Simulation summary

Within LDA, zinc-blende CdS (space group F-43m) is found to have a formation enthalpy of -0.71 eV per atom. Experimentally, it has a formation enthalpy of -148 kJ/mol (give or take 0.022, at 298 K, by oxide melt solution calorimetry).